Task: estimate the GAM result for CsRbIrCl<sub>4</sub>Br<sub>2</sub> (I-4m2, tetragonal) ((001) plane strained biaxially by +3.6%, remaining dimensions unchanged) (remark: doubtful: the average over energy may be far from the value at the Fermi level itself, and can even change the other way).
Answer: DOS within ~0.2 eV of E<sub>F</sub> 0.791 states/eV per atom

Task: estimate the DFT-PBEsol result for Co<sub>2</sub>TiSi<sub>2</sub> (I4/mmm, tetragonal).
Answer: DOS within ~0.2 eV of E<sub>F</sub> 0.542 states/eV per atom

Q: What does DFT-PBEsol give for Rh<sub>3</sub>Al (Pmmn, orthorhombic) (keeping the Cu<sub>3</sub>Al lattice)?
A: The DOS within ~0.2 eV of E<sub>F</sub> is 0.777 states/eV per atom.

Q: What does DFT-PBEsol give for MnPd<sub>3</sub>Co<sub>3</sub>Pt (P4mm, tetragonal)?
A: The DOS within ~0.2 eV of E<sub>F</sub> is 0.941 states/eV per atom, the spin polarisation in the vicinity of the Fermi level is -48.42 % and the maximum atom-resolved spin moment is 3.511 μ_B.

Task: estimate the MVS result for Y<sub>2</sub>TaAs<sub>3</sub>O (Immm, orthorhombic).
Answer: DOS within ~0.2 eV of E<sub>F</sub> 0.072 states/eV per atom

Task: estimate the OFR2 result for TiPt<sub>3</sub>Al<sub>5</sub> (Imm2, orthorhombic) (uniaxial strain ∥ [100]: +3%).
Answer: DOS within ~0.2 eV of E<sub>F</sub> 0.560 states/eV per atom

Task: estimate the PBEsol+SOC result for HfAl2Ga6 (P6/mmm) (remark: doubtful: the k-mesh, or the interpolation on it, may be too coarse).
Answer: DOS within ~0.2 eV of E<sub>F</sub> 0.427 states/eV per atom

Q: What does DFT-PBEsol give for Zr<sub>2</sub>AlC MAX phase?
A: The DOS within ~0.2 eV of E<sub>F</sub> is 0.346 states/eV per atom, the G<sub>H</sub> is 96.25 GPa, the E<sub>Hill</sub> is 232.3 GPa, the second-order elastic constant C<sub>11</sub> is 274.1 GPa, the second-order elastic constant C<sub>12</sub> is 67.96 GPa and the second-order elastic constant C<sub>13</sub> is 67.60 GPa.

Task: estimate the DFT-r2SCAN result for Co<sub>5</sub>Ni<sub>3</sub>Ag<sub>2</sub> (Amm2, orthorhombic) (keeping the Co<sub>5</sub>Ni<sub>3</sub>Cu<sub>2</sub> lattice).
Answer: DOS within ~0.2 eV of E<sub>F</sub> 0.894 states/eV per atom, spin polarisation in the vicinity of the Fermi level -71.37 % and maximum atom-resolved spin moment 1.858 μ_B

Task: estimate the DFT-HSE06 result for Ca<sub>2</sub>Pd<sub>3</sub>Ga (R-3m, rhombohedral).
Answer: DOS within ~0.2 eV of E<sub>F</sub> 0.348 states/eV per atom, G<sub>H</sub> 35.33 GPa, E<sub>Hill</sub> 93.37 GPa, second-order elastic constant C<sub>11</sub> 145.8 GPa, second-order elastic constant C<sub>12</sub> 49.93 GPa and second-order elastic constant C<sub>13</sub> 56.54 GPa

Task: estimate the DFT-r2SCAN result for ScHf5 (Cm) (at 1 GPa).
Answer: DOS within ~0.2 eV of E<sub>F</sub> 0.647 states/eV per atom

Task: estimate the MGGAC result for Ti<sub>5</sub>RuFe<sub>4</sub> (P4/mmm, tetragonal).
Answer: DOS within ~0.2 eV of E<sub>F</sub> 0.178 states/eV per atom

Q: What does DFT-r2SCAN give for Y<sub>2</sub>PdMn<sub>3</sub>Ga<sub>4</sub> (P-4m2, tetragonal)?
A: The DOS within ~0.2 eV of E<sub>F</sub> is 0.504 states/eV per atom, the spin polarisation in the vicinity of the Fermi level is -9.32 % and the maximum atom-resolved spin moment is 4.029 μ_B.

Task: estimate the DFT-r2SCAN result for Ta3Cr2Rh (P4/mmm) (on the lattice of Ta3Mo2Rh).
Answer: DOS within ~0.2 eV of E<sub>F</sub> 0.707 states/eV per atom

Q: What does rev-vdW-DF2 give for Ge3S5Te (P3m1) (on the lattice of Hf3S5Te)?
A: The DOS within ~0.2 eV of E<sub>F</sub> is 0.380 states/eV per atom.

Task: estimate the WC result for Ta2CrCu (P4/mmm).
Answer: DOS within ~0.2 eV of E<sub>F</sub> 0.919 states/eV per atom and mean Fermi velocity ⟨v<sub>F</sub>⟩ 2.884 10⁵ m/s

Task: estimate the MGGAC result for ZrAg<sub>6</sub>Al (P4/mmm, tetragonal).
Answer: DOS within ~0.2 eV of E<sub>F</sub> 0.315 states/eV per atom

Task: estimate the OFR2 result for Hf3TiN2 (Amm2).
Answer: DOS within ~0.2 eV of E<sub>F</sub> 0.437 states/eV per atom

Task: estimate the DFT-r2SCAN result for Cu<sub>2</sub>CeSi<sub>2</sub> (I4/mmm, no. 139) (at 12 gigapascals) (remark: doubtful).
Answer: DOS within ~0.2 eV of E<sub>F</sub> 0.740 states/eV per atom

Q: What does rev-vdW-DF2 give for Pd<sub>2</sub>Cu<sub>3</sub>In<sub>3</sub> (P-62m, hexagonal)?
A: The DOS within ~0.2 eV of E<sub>F</sub> is 0.234 states/eV per atom.

Q: What does DFT (LDA) give for BaCo2Ge (P63/mmc) (at 6 GPa)?
A: The DOS within ~0.2 eV of E<sub>F</sub> is 1.207 states/eV per atom, the spin polarisation in the vicinity of the Fermi level is -32.54 % and the maximum atom-resolved spin moment is 0.333 μ_B.

Q: What does DFT-HSE06 give for cobalt metal (Fm-3m, cubic)?
A: The DOS within ~0.2 eV of E<sub>F</sub> is 0.455 states/eV per atom, the spin polarisation in the vicinity of the Fermi level is -55.48 % and the maximum atom-resolved spin moment is 1.939 μ_B.
As measured, Co (cubic close-packed (fcc), nanocrystalline, Fm-3m) has an ordered moment of 1.8 μB (film, 21.6 nm, for Co, 300 K, SQUID magnetometry).

Task: estimate the rVV10 result for VReSe<sub>4</sub> (Cm, monoclinic) (pressurized to 4 GPa).
Answer: DOS within ~0.2 eV of E<sub>F</sub> 0.394 states/eV per atom

Q: What does DFT (LDA) give for Zr5Pt4Au (P4/mmm)?
A: The DOS within ~0.2 eV of E<sub>F</sub> is 0.953 states/eV per atom.

Q: What does DFT-PBEsol give for Hf<sub>2</sub>Ni<sub>3</sub>CuGa<sub>2</sub> (P3m1, trigonal)?
A: The DOS within ~0.2 eV of E<sub>F</sub> is 0.459 states/eV per atom.

Task: estimate the optPBE-vdW result for LaRu<sub>2</sub>Si (Cmcm, orthorhombic) (pressurized to 4 GPa).
Answer: DOS within ~0.2 eV of E<sub>F</sub> 0.647 states/eV per atom

Q: What does DFT-r2SCAN give for VWZn (P3m1, trigonal) ((11-20) biaxial strain, ε = -1%)?
A: The DOS within ~0.2 eV of E<sub>F</sub> is 0.678 states/eV per atom, the mean Fermi velocity ⟨v<sub>F</sub>⟩ is 3.161 10⁵ m/s, the strain energy E<sub>s</sub> is 3.489 meV per atom and the mean in-plane stress (negative in compression) is -4.152 GPa.

Task: estimate the rSCAN result for TaCo (R-3m).
Answer: DOS within ~0.2 eV of E<sub>F</sub> 0.878 states/eV per atom, mean Fermi velocity ⟨v<sub>F</sub>⟩ 4.286 10⁵ m/s, spin polarisation in the vicinity of the Fermi level -12.45 % and maximum atom-resolved spin moment 1.577 μ_B

Task: estimate the DFT (LDA) result for Mo<sub>5</sub>Ru<sub>3</sub>Ni<sub>2</sub> (Cm, monoclinic) (pressurized to 10 GPa).
Answer: DOS within ~0.2 eV of E<sub>F</sub> 0.925 states/eV per atom

Q: What does LAK give for CoInSn (P4mm) (at 4 GPa)?
A: The DOS within ~0.2 eV of E<sub>F</sub> is 0.402 states/eV per atom, the spin polarisation in the vicinity of the Fermi level is -14.26 % and the maximum atom-resolved spin moment is 1.135 μ_B.

Task: estimate the TM result for Hf<sub>2</sub>CoSi<sub>2</sub> (C2/m, monoclinic).
Answer: DOS within ~0.2 eV of E<sub>F</sub> 0.636 states/eV per atom

Task: estimate the DFT-PBEsol result for zirconium monosulfide (P4/nmm, tetragonal) (uniaxial strain ∥ [100]: +1%).
Answer: DOS within ~0.2 eV of E<sub>F</sub> 0.660 states/eV per atom, mean Fermi velocity ⟨v<sub>F</sub>⟩ 5.033 10⁵ m/s, strain energy E<sub>s</sub> 0.342 meV per atom and stress along the uniaxial loading direction (positive for tension) 0.813 GPa